Simulation summary

Al3In3P4As2 (P3m1) was studied in hybrid DFT (HSE06), where its theoretical band gap equals 1.58 eV.
O<sub>3</sub>SiZn ilmenite was studied in AK13, where its theoretical band gap equals 5.08 eV.
GeNTi<sub>2</sub> (R-3m, no. 166) was studied in DFT (PBEsol) (remark: without LO-TO splitting), where its top optical phonon equals 620 cm⁻¹.
GeNi<sub>6</sub>Si<sub>2</sub> (P-6, no. 174) was studied in HISS+SOC, where its theoretical band gap equals 0.00 eV.
In the lab, unstrained Ir (fcc, Fm-3m) shows a band gap of 0 eV (a metal, no gap). Within DFT (PBEsol), hcp Ir (P63/mmc) (+3.6% biaxial strain in the (11-20) plane, other dimensions held) is found to have a theoretical band gap of 0.00 eV.
the Ba-Mg-Pt-Au compound BaMg<sub>2</sub>PtAu (I4mm, no. 107) was studied in hybrid DFT (HSE06), where its volume equals 24.2 Å³ per atom.
the rubidium potassium gold arsenide RbKAuAs (Ama2, no. 40) was studied in DFT (PBEsol), where its transverse speed of sound in a polycrystal equals 1.308 km/s and its elastic Debye temperature equals 139.6 K.
the W-Mo compound W<sub>5</sub>Mo<sub>4</sub> (I4/mmm, no. 139) (10 GPa) was studied in DFT (PBEsol), where its density of states within about 0.2 eV of the Fermi level equals 0.511 states/eV per atom.
Within MACE-MPA-0 (machine-learned potential), BCTaV (P-6m2, no. 187) is found to have a volume of 12.6 Å³ per atom.
the palladium germanide Pd<sub>5</sub>Ge (R32, no. 155) was studied in DFT (PBEsol) (remark: doubtful: the cell is unstable against strain in DFT), where its elastic constant C11 equals 229.5 GPa, its elastic constant C12 equals 223.3 GPa, its elastic constant C13 equals 142.0 GPa, its elastic constant C33 equals 292.0 GPa and its elastic constant C44 equals 8.11 GPa.
Within DFT (r2SCAN), Au<sub>4</sub>Cs<sub>2</sub>KRbSe<sub>4</sub> (Imm2, no. 44) (uniaxially strained by -2% along [100]) (remark: without LO-TO splitting) is found to have a top optical phonon of 229 cm⁻¹.
the barium zirconium titanium oxide Ba<sub>2</sub>ZrTiO<sub>6</sub> (Fm-3m, no. 225) (uniaxially strained by +1.5% along [111]) was studied in DFT (r2SCAN), where its energy relative to the unstrained cell equals 2.518 meV/atom and its uniaxial stress, positive in tension equals 3.899 GPa.
C<sub>5</sub>Si<sub>2</sub>TaW<sub>2</sub> (P3m1, no. 156) was studied in DFT (r2SCAN), where its density equals 9.134 g/cm³, its mean distance to the nearest neighbour equals 1.963 Å, its lattice constant a equals 3.148 Å, its lattice constant c equals 14.08 Å and its mean distance from the Ta site to its 4 nearest neighbours equals 2.050 Å.
Within hybrid DFT (HSE06), Ag<sub>2</sub>GeS<sub>4</sub>Si (Fmm2, no. 42) is found to have a volume of 21.7 Å³ per atom.
Within GAM, RuIrGa2 (P4/mmm) is found to have a volume of 13.9 Å³ per atom.
CdSSeZn (Pmm2, no. 25) ((001) in-plane biaxial strain of +1.2%) was studied in optPBE-vdW, where its volume equals 25.2 Å³ per atom.
the Ca-Pd-Sn compound CaPd<sub>2</sub>Sn (R-3m, no. 166) was studied in PET-MAD-S 1.6 (machine-learned potential), where its bulk modulus equals 58 GPa.
the Ir-Cd compound Ir<sub>2</sub>Cd<sub>3</sub> (P-3m1, no. 164) (in the Ir<sub>2</sub>In<sub>3</sub> lattice) was studied in optB88-vdW, where its density of states within about 0.2 eV of the Fermi level equals 0.738 states/eV per atom.
ScAuF4 (P4/mmm) was studied in DFT (r2SCAN), where its lowest optical phonon at the zone centre (negative if imaginary) equals 35.64 cm⁻¹, its mean electronic relative permittivity equals 3.352 and its long-wavelength refractive index (mean over directions) equals 1.831.
Within r²SCAN+SOC, LaN2 (C2/c) is found to have a theoretical band gap of 0.00 eV.
Within PET-OMat-S (machine-learned potential), half-Heusler AsHfIr is found to have a volume of 19.2 Å³ per atom.
Within r²SCAN+rVV10, the Au-In compound Au<sub>3</sub>In (P6<sub>3</sub>/mmc, no. 194) is found to have an energy of formation of -0.14 eV per atom.
Within HISS, ordered Sr<sub>1.75</sub>Ca<sub>0.25</sub>As (R3m, no. 160) (in the Sr<sub>7</sub>CaP<sub>4</sub> lattice) is found to have a density of states within about 0.4 eV of the Fermi level of 0.405 states/eV per atom.
Ca2RuPtO6 (C2/m) was studied in hybrid DFT (HSE06) (remark: doubtful), where its theoretical band gap equals 1.22 eV.
GeSc<sub>2</sub>Se<sub>4</sub> (R-3m, no. 166) was studied in MACE-MPA-0+D3(BJ) (machine-learned potential), where its volume equals 24.0 Å³ per atom.
Al<sub>5</sub>AsInSb<sub>5</sub> (P3m1, no. 156) was studied in hybrid DFT (HSE06) (remark: without LO-TO splitting), where its top optical phonon equals 363 cm⁻¹.
Al<sub>5</sub>AsN<sub>2</sub>P<sub>2</sub> (Imm2, no. 44) was studied in DFT (PBEsol), where its static permittivity equals 12.7.
As measured, TlBiS2 (R-3m) at ambient pressure has a volume of 26.59 Å³/atom (295 K, diffraction). the thallium bismuth sulfide TlBiS<sub>2</sub> (R-3m, no. 166) (0.5 GPa) was studied in PET-OMat-S (machine-learned potential), where its volume equals 27.4 Å³ per atom.
Within DFT (r2SCAN), CaPd2Sb (R-3m) (on the lattice of SrPd2Sb) is found to have a mean distance to the nearest neighbour of 2.797 Å and a mean distance from the Ca site to its 14 nearest neighbours of 3.485 Å.
Within hybrid DFT (HSE06), the Ti-Mo-Ru compound Ti<sub>3</sub>MoRu<sub>2</sub> (Cmmm, no. 65) (remark: without LO-TO splitting) is found to have a top optical phonon of 296 cm⁻¹.
SrCd2N2 (P-3m1) was studied in hybrid DFT (HSE06), where its theoretical smallest direct gap equals 0.484 eV.
Within DFT (PBEsol), RbCd3ZnPAs2 (Pmm2) (remark: without LO-TO splitting) is found to have a top optical phonon of 253 cm⁻¹.